Compound & Space group & System & experimental value & Functional & Remark & Result \\
\hline
Mg$_2$Sn & P6$_3$/mmc, No. 194 & same cell size and shape as Mg$_2$Ga & - & PBEsol+D3 & doubtful & D(E) averaged from about 0.2 eV below to about 0.2 eV above E$_F$ 0.360 states/eV per atom \\
Ag$_2$Ru$_5$ & I4/mmm, No. 139 & - & - & r²SCAN & without LO-TO splitting & highest phonon wavenumber at q = 0 (without LO–TO splitting) 224 cm⁻¹ \\
CsAuS$_3$ & C2/c, No. 15 & - & - & PBEsol & - & bulk modulus 13 GPa \\
V & Pm-3n & - & V (Im-3m): density = 6.1 g/cm³ (293 K) & r²SCAN & - & density ρ 6.260 g/cc; average nearest-neighbor distance 2.452 angstrom; lattice parameter a 4.764 angstrom; average distance between V and its 12 nearest neighbours 2.723 angstrom \\
ordered Hf$_{1.75}$Zr$_{0.25}$Al & Cm, No. 8 & - & - & PBEsol & - & ΔH$_f$ -0.21 eV atom⁻¹ \\
W$_3$MoS$_5$Se$_3$ & P3m1, No. 156 & - & - & optB86b-vdW & - & calculated E$_g$ 0.67 eV \\
Ba$_2$ZrGeO$_6$ & P4/mmm, No. 123 & - & - & HSE06 & - & ΔH$_f$ -2.79 eV atom⁻¹ \\
AlN & P4$_2$/mnm, No. 136 & at p = 6 GPa & AlN (F-43m): highest zone-centre phonon = 646 cm⁻¹ (film, infrared spectroscopic ellipsometry) & r²SCAN & without LO-TO splitting & highest phonon wavenumber at q = 0 (without LO–TO splitting) 859 cm⁻¹ \\
LaZr$_2$Ir$_2$ & I4/mmm, No. 139 & at p = 2 GPa & - & PET-MAD-S 1.6 (machine-learned potential) & without LO-TO splitting & highest phonon wavenumber at q = 0 (without LO–TO splitting) 227 cm⁻¹ \\
Al2HfO5 & Cmcm & - & - & HSE06 & - & calculated E$_g$ 6.84 eV \\
famatinite Cu$_3$SbS$_4$ & I-42m, No. 121 & uniaxially strained by +2% along [100] & Cu3SbS4 (I-42m): highest zone-centre phonon = 344 cm⁻¹ (film, Raman) & SevenNet-l3i5 (machine-learned potential) & without LO-TO splitting & highest phonon wavenumber at q = 0 (without LO–TO splitting) 304 cm⁻¹ \\
ZrAgZn$_2$ & Fm-3m, No. 225 & - & - & PBEsol & without LO-TO splitting & highest phonon wavenumber at q = 0 (without LO–TO splitting) 214 cm⁻¹ \\
BaMg$_2$As$_2$O$_8$ & R-3, No. 148 & - & - & PBEsol & - & harmonic mean of the directional hole effective masses 1.832 mₑ; G$_{Hill}$ 43.76 GPa; Young's modulus E in the Hill approximation 106.2 GPa; C$_{11}$ 179.6 GPa; C$_{12}$ 60.47 GPa \\
Ti$_4$C$_2$SbTe & P-6m2, No. 187 & - & - & PBEsol & - & G$_{Hill}$ 79.72 GPa; Young's modulus E in the Hill approximation 203.5 GPa; C$_{11}$ 240.9 GPa; C$_{12}$ 131.1 GPa; C$_{13}$ 89.91 GPa; C$_{33}$ 262.2 GPa \\
BaSrCuZn & R3m, No. 160 & - & - & PBEsol & - & V/N 33.3 Å3/atom \\
Ti$_2$ZnAl & P4/mmm, No. 123 & - & - & HSE06 & - & Debye temperature Θ$_D$ from the average sound velocity 465.8 K \\
In$_2$Al$_2$PAs$_3$ & R3m, No. 160 & under +1.12% shear between [1-100] and [11-20] & - & r²SCAN & - & strain energy 0.398 meV/atom; shear stress 0.456 GPa \\
ZrTa5 & Cmmm & - & - & LDA & - & D(E) averaged from about 0.2 eV below to about 0.2 eV above E$_F$ 1.460 states/eV per atom \\
MgZn5 & R32 & - & - & r²SCAN & - & V/N 15.2 Å3/atom \\
NbB & P2$_1$/m, No. 11 & - & - & r²SCAN & - & D(E) averaged from about 0.4 eV below to about 0.4 eV above E$_F$ 0.234 states/eV per atom \\
CrAlCl6 & R-3 & - & - & HSE06 & - & lowest Γ-point phonon frequency excluding acoustic modes (imaginary reported as negative) 120.2 cm⁻¹ \\
NbRh2Hg & I4/mmm & - & - & HSE06 & - & C$_{13}$ 197.1 GPa; C$_{33}$ 319.4 GPa; C$_{44}$ 112.2 GPa; Poisson's ratio (Hill) 0.332; longitudinal sound velocity v$_l$ (polycrystalline) 5.076 km s⁻¹; speed of sound (shear waves, polycrystal) 2.547 km s⁻¹ \\
SnNi$_3$Ge$_2$ & P6/mmm, No. 191 & - & - & PET-OMat-S (machine-learned potential) & - & lowest Γ-point phonon frequency excluding acoustic modes (imaginary reported as negative) 103.1 cm⁻¹ \\
NaZnBi & P6$_3$mc, No. 186 & same cell size and shape as NaZnSb & - & PBEsol & - & average nearest-neighbor distance 2.813 angstrom; average distance from the Bi site to its 10 nearest neighbors 3.047 angstrom \\